DFT results

PBEsol predicts that zinc(II) selenide (ZnSe) has a mean electron effective mass of 0.09 m_e. In the lab, it shows an electron mass of 0.17 m_e.
PBE+rVV10L predicts that rutile stannic oxide (-1.6% isotropic strain within the (001) plane) has a mean electron effective mass of 0.18 m_e. Measurements on unstrained SnO2 (P42/mnm) find an electron mass of 0.3 m_e (density-of-states).
SCAN gives antifluorite potassium telluride (uniaxially strained by -1% along [001]) a mean electron effective mass of 0.31 m_e.
r2SCAN gives matlockite-type BaFI [#129] a mean electron effective mass of 0.48 m_e.
PBE+D3(BJ) gives rock-salt BaTe [Fm-3m] (-1% biaxial strain in the (110) plane) (remark: doubtful) a mean electron effective mass of 0.28 m_e.
PBEsol predicts that c-boron nitride has a mean electron effective mass of 0.38 m_e.
PBEsol gives In2AlPSb2 [#119] (remark: doubtful: the gap is so narrow that the bands may be inverted) a mean electron effective mass of 0.02 m_e.
PBE predicts that wurtzite CuI [P63mc] has a mean electron effective mass of 0.15 m_e. In experiments on CuI (F-43m), the electron mass is 0.33 m_e.
PW91 gives beryllium telluride (BeTe) [#216] (uniaxially strained by -1% along [111]) a mean electron effective mass of 0.37 m_e.
WC gives Al2AsSb [#115] (at a pressure of 2 GPa) a mean electron effective mass of 0.15 m_e.
PBE gives CdZnSSe [P3m1] a mean electron effective mass of 0.10 m_e.
PBEsol predicts that KYSe2 [R-3m] has a mean electron effective mass of 0.51 m_e.